DFT results

DFT-HSE06 run on Li3Sb (Fm-3m) finished: calculated electronic band gap = 1.20 eV; vs experiment: band gap = 1.25 eV (β)
GFN1-xTB (tight binding) run on Ga₂Al₂As₃Sb (C2), -3% (001) biaxial strain, out-of-plane dimension fixed finished: strain-induced change in total energy = 17.15 meV per atom, average in-plane stress (σ_xx + σ_yy)/2 (tensile > 0) = -3.731 GPa
MACE-MPA-0 (machine-learned potential) run on Cs₂MgH₄ (I4/mmm), +1.2% (100) biaxial strain finished: cell volume per atom = 19.8 Å³/atom; vs experiment: unstrained Cs2MgH4 (Pnma): volume = 23.59 Å³/atom (diffraction)
EAM (force field) run on Au₅Cu₃ (P4/mmm) finished: G_H = 35.13 GPa, modulus of elasticity (Hill average) = 97.22 GPa, c11 = 200.4 GPa, c12 = 105.6 GPa, c13 = 129.8 GPa, c33 = 141.8 GPa
PET-OMat-S (machine-learned potential) run on HfRuGa₅ (P4/mmm) finished: heat of formation = -0.36 eV per atom
vdW-DF3-opt1 run on H₂BiSbS₄ (Cm) finished: CBM effective mass = 0.42 m_e
optB86b-vdW run on In₂SSe₂ (R3̄m) finished: c44 = 13.37 GPa, Poisson's ratio from the Hill-averaged bulk and shear moduli = 0.280
DD-PBE0+SOC run on PoCl (C2/m) finished: calculated electronic band gap = 0.85 eV